Computed values

Compound; Space group; Case; Theory; Computed energy gap [eV]; lab value
BeGeP2; I-42d; -; SCAN; 1.14; -
HfSnO4; P4/nbm; -; HSE06; 4.67; -
KBaHfNbO6; F-43m; -; HSE06@PBE; 4.32; -
AlTaO4; Cmc2_1; at 5 GPa; PBE; 3.14; -
trigonal Mg3Sb2; -; -; GW (G₀W₀@PBEsol); 0.56; band gap 0.82 eV (0 K)
rock-salt HfN; Fm-3m; at 4 GPa; PBE; 0.00; HfN (Fm-3m) at ambient pressure: band gap 0 eV (a metal, no gap)
MgCdScGa3O8; R3m; -; r²SCAN+rVV10; 2.99; -
SnCdZn2O4; Pm; -; HSE06@PBE; 1.84; -